DFT results

Experiment gives (In0.25Ga0.75)2O3 (alloy) a band gap of 4.55 eV (film).
Q: What does HSE06@PBE give for monoclinic InGa3O6 (space group Cm)?
A: The calculated band gap is 3.58 eV.

Task: estimate the GGA-PBE result for tetragonal Pd2GeSi (space group P4/mmm).
Answer: calculated band gap 0.00 eV

Experiment gives unstrained ZnTe (sphalerite, F-43m) a band gap of 2.25 eV (at Γ).
Q: What does LDA (VWN) give for ZnTe (space group F-43m) (+2% biaxial strain in the (001) plane)?
A: The calculated band gap is 0.92 eV.

Q: What does revTPSS give for tetragonal Zn5Se4Te (space group I-4m2)?
A: The calculated band gap is 1.23 eV.

In the lab, InS (Pnnm) shows a band gap of 1.9 eV (orthorhombic).
Q: What does GGA-PBEsol give for orthorhombic indium monosulfide (space group Pnnm) (starting from orthorhombic Pnnm)?
A: The calculated band gap is 0.84 eV.

Task: estimate the PBE+rVV10L result for trigonal Ga3PSb2 (space group P3m1) (at 4.5 GPa).
Answer: calculated band gap 0.00 eV

Q: What does GW (G0W0@PBEsol) give for trigonal Cu2InScO4 (space group P-3m1)?
A: The calculated band gap is 1.84 eV.

Q: What does revTPSS give for monoclinic ScGaAl2N4 (space group Pm) (ε_[010] = +2.25%, uniaxial)?
A: The calculated band gap is 2.85 eV.

Measurements on unstrained BaZrO3 (Pm-3m) find a band gap of 4.93 eV (powder, diffuse reflectance).
Q: What does GW (G0W0@LDA) give for cubic BaZrO3 (space group Pm-3m) (-1% biaxial strain in the (110) plane)?
A: The calculated band gap is 4.81 eV.

Task: estimate the GW (G0W0@PBE) result for trigonal KTlBr2 (space group P-3m1).
Answer: calculated band gap 4.93 eV

Task: estimate the GGA-PBE result for a sheet of Mn2P2S3Te3 (+4% biaxial strain in its plane).
Answer: calculated band gap 0.00 eV

Task: estimate the HSEsol result for hexagonal Nb2SSe3 (space group P-6m2).
Answer: calculated band gap 0.00 eV

Q: What does GGA-PBE give for hexagonal Sc2GaAlO6 (space group P-6m2) (at 8 GPa)?
A: The calculated band gap is 3.66 eV.

Task: estimate the GW (G0W0@PBE) result for monoclinic Ga2AlSbAs2 (space group Cm).
Answer: calculated band gap 1.33 eV

Task: estimate the HSE06@PBE result for monoclinic Sn5Ge3O8 (space group Cm) (at 1 GPa).
Answer: calculated band gap 2.09 eV

Q: What does revPBE give for trigonal InGaSbAs (space group P3m1)?
A: The calculated band gap is 0.00 eV.